grossular garnet Ca₃Al₂Si₃O₁₂ by r2SCAN+rVV10 => calculated E_g 5.9 eV
ReCl₃ (R-3m) by r2SCAN meta-GGA => calculated E_g 1.1 eV
Cs₂AgInCl₆ double perovskite, based on the r²SCAN-rVV10 crystal structure by G0W0 from r2SCAN => calculated E_g 3.1 eV
omeiite (OsAs2) (Pnnm), on the r2SCAN structure by DD-RSH-CAM with spin-orbit coupling => calculated E_g 1.1 eV [expt.: band gap 0.9 eV (powder, 300 K, optical reflectance)]
Pb₇O₄(BO₃)Br₃ (C2/c), r²SCAN-relaxed geometry by HSE06 hybrid DFT => calculated E_g 2.8 eV
NaAsS2 (P21/c), on the r2SCAN structure by QSGW with the vertex => calculated E_g 2.7 eV [expt.: band gap 2.23 eV]
K2S (Fm-3m) by r2SCAN+D4 => calculated E_g 2.8 eV
K₂SiO₃ (P2₁/c) by r2SCAN+D3 => calculated E_g 4.6 eV
RbFeMo₂O₈ (P-3m1) by PBE+D3 (remark: D3 may have made this false) => calculated E_g 1.2 eV
Pb₄V₂O₄(Se₂O₅)(SeO₃)₄ (Fdd2) by BEEF-vdW => calculated E_g 2.4 eV
ThO2 (Fm-3m) by HSE06 hybrid DFT => calculated E_g 6.1 eV [expt.: band gap 5.75 eV]
CsSmGeSe4 (P212121), on the r2SCAN+rVV10 structure by G0W0 from HSE06 (remark: 4f levels left out) => calculated E_g 3.4 eV [expt.: band gap 2.2 eV (orthorhombic)]